Simulation summary

Ti6CSb2 [P-62m] was studied in r2SCAN+SOC, where its cell volume per atom equals 16.1 Å^3/atom.
Within r2SCAN meta-GGA, HfAuSn [F-43m] is found to have a cell volume per atom of 22.5 Å^3/atom.
Within r2SCAN meta-GGA, ordered TaZr0.5Ti0.5Si [No. 12] is found to have a cell volume per atom of 16.6 Å^3/atom.
MnTe [Cmc21] was studied in PBE0-1/3, where its cell volume per atom equals 32.7 Å^3/atom. In experiments on MnTe (P63/mmc), the volume is 26.62 Å³/atom (diffraction).
Within rVV10, ordered SnPtS1.5Se2.5 [No. 6] is found to have a cell volume per atom of 23.6 Å^3/atom.
NaCl-type cadmium monosulfide (-0.5% biaxial strain in the (110) plane) was studied in DFT-LDA, where its cell volume per atom equals 19.4 Å^3/atom. In experiments on unstrained CdS (F-43m), the volume is 24.81 Å³/atom (diffraction).
Within PET-OMat-S+D3(BJ) (machine-learned potential), Be7MgS5Se3 [No. 156] is found to have a cell volume per atom of 15.9 Å^3/atom.
AlB3As4 [No. 160] (at 16 GPa) was studied in r2SCAN meta-GGA, where its cell volume per atom equals 14.1 Å^3/atom.
SnZnAu2La [No. 22] was studied in optB88-vdW, where its cell volume per atom equals 23.2 Å^3/atom.
SnAuSb2 [No. 65] was studied in AM05, where its cell volume per atom equals 25.2 Å^3/atom.
Within BEEF-vdW, Hg2Cd3MgS6 [No. 156] (+0.8% uniaxial strain along [11-20]) is found to have a cell volume per atom of 26.5 Å^3/atom.
Within HSE06 hybrid DFT, Ni2CuPt3Nb6 [No. 12] (at 10 GPa) is found to have a cell volume per atom of 14.5 Å^3/atom.
Within r2SCAN+rVV10, Pb3SnGe4 [No. 156] is found to have a cell volume per atom of 30.4 Å^3/atom.
Within CHGNet 0.3.0 (machine-learned potential), Ni2ZrP2 [No. 139] (+0.5% biaxial strain in the (100) plane) is found to have a cell volume per atom of 13.2 Å^3/atom.
Within r2SCAN meta-GGA, NaLiCu2Br4 [I222] (remark: doubtful: it relaxed to a cell whose proportions differ from the given one's by over 8%) is found to have a cell volume per atom of 25.9 Å^3/atom.
Within optB88-vdW, Na2B2ZrO6 [No. 166] is found to have a cell volume per atom of 11.7 Å^3/atom.